[PBEsol+U] trigonal V2MnBaK2O8 [P-3m1, trigonal], +2% (11-20) biaxial strain: calculated band gap = 2.9 eV
[AK13] thortveitite-type In2Si2O7, -3% (010) biaxial strain: calculated band gap = 4.4 eV
[HSE06] monoclinic VMnSe3 [P21/m, monoclinic], under biaxial strain of +2.25% in the (001) plane, other dimensions fixed: calculated band gap = 0.0 eV
[PBEsol+SOC] Mn8N [Fm-3m] (remark: doubtful): calculated band gap = 0.0 eV
[SCAN+rVV10] rhombohedral GeSi6C3 [R3m, rhombohedral]: calculated band gap = 0.0 eV
[HSE06] hexagonal Ga2La [P6/mmm, hexagonal], +2% strain applied along the [1-100] axis: calculated band gap = 0.0 eV; vs expt.: unstrained Ga2La (P6/mmm): band gap = 0 eV (a metal, no gap)
[PBEsol] rhombohedral Co3FeSc2 [R-3m, rhombohedral], -1.6% (0001) biaxial strain: calculated band gap = 0.0 eV
[HSE06] Ta4GaB [P4/mcc]: calculated band gap = 0.0 eV
[HSE06] monoclinic Mo2Ta4ZrHfC6 [Pm, monoclinic]: calculated band gap = 0.0 eV
[TM] Sn2VMo2Se10 [P-3m1]: calculated band gap = 0.0 eV
[HSE06+D3(BJ)] monoclinic Mo2NbS3Se3 [Cm, monoclinic]: calculated band gap = 0.0 eV
[HSE06] trigonal Hg4Cd2S3Se3 [P3m1, trigonal], +2.4% (0001) biaxial strain: calculated band gap = 0.4 eV
[HSE06] rhombohedral ZnP2 [R3m, rhombohedral], in the unit cell of HgP2: calculated band gap = 0.6 eV; vs expt.: unstrained ZnP2 (P41212): band gap = 2.21 eV (optical spectra)
[GLLB-SC] y-Y2Si2O7, +1% (001) biaxial strain: calculated band gap = 9.1 eV
[r2SCAN] monoclinic SnNb2O6 [C2/c, monoclinic]: calculated band gap = 1.9 eV; vs expt.: optical gap = 2.33 eV (roughly, with about 2.45 eV in most powders from a flux, at an unstated temperature, by diffuse reflectance)
[WC] orthorhombic Sn2MgPbSe4 [Cmmm, orthorhombic]: calculated band gap = 0.0 eV
[r2SCAN+SOC] tetragonal WY2 [I4/mmm, tetragonal], under an applied pressure of 4 GPa: calculated band gap = 0.0 eV
[TASK] HgBrI [Cmc21], at 4 GPa: calculated band gap = 1.8 eV; vs expt.: HgBrI (alloy, Cmc21) at ambient pressure: band gap = 2.7 eV (approximate absorption edge from UV-vis diffuse reflectance)
[MS-B86bl] rhombohedral Sb4Te3 [R-3m, rhombohedral]: calculated band gap = 0.0 eV
[HSE06] FeMnCo2Pd8 [P-31m]: calculated band gap = 0.0 eV
[HSE06] monoclinic BiFeTe [P21/c, monoclinic]: calculated band gap = 0.7 eV
[PBEsol] cubic AlCo2Si [Fm-3m, cubic], FM state: calculated band gap = 0.0 eV
[mBEEF] tetragonal Bi2Cd2RbCs [P4mm, tetragonal], in the unit cell of CsRbMg2Bi2: calculated band gap = 0.0 eV
[vdW-DF2] CuSbF6 [P-3m1] (remark: doubtful: the gap is so narrow that the bands may be crossed or inverted): calculated band gap = 0.1 eV
[LDA] Sc2TiN3 [P-3m1]: calculated band gap = 0.0 eV
[HSE06] orthorhombic CuSrO2 [Cmcm, orthorhombic]: calculated band gap = 0.0 eV; vs expt.: optical gap = 1.42 eV (roughly, for light polarised along the Cu–O chains, at 300 K, by optical absorption and photoreflectance, on a single crystal)
[vdW-DF2] triclinic C34H44 [P-1, triclinic], under an applied pressure of 0.5 GPa: calculated band gap = 1.5 eV
[r2SCAN] cubic SnRhTiLi [F-43m, cubic]: calculated band gap = 1.2 eV
[mBEEF] trigonal HgCa2O3 [P-3m1, trigonal]: calculated band gap = 1.6 eV
[HSE06] hexagonal Ga2Cu2ZrHf [P-6m2, hexagonal], ordering with P-6m2 symmetry, 75% of pairs unlike: calculated band gap = 0.0 eV
[SOGGA] orthorhombic MoNb15 [Cmmm, orthorhombic]: calculated band gap = 0.0 eV
[HSE06] rhombohedral Ni9Y2Mg [R3m, rhombohedral], +1.5% (10-10) biaxial strain: calculated band gap = 0.0 eV